DFT results

r²SCAN gives K8 Sb4 Sn1 in Fd-3m a volume per atom of 42.0 Å3/atom. In the lab, K8 Sb4 Sn1 (Fd-3m) shows a volume of 41.48 Å³/atom (diffraction).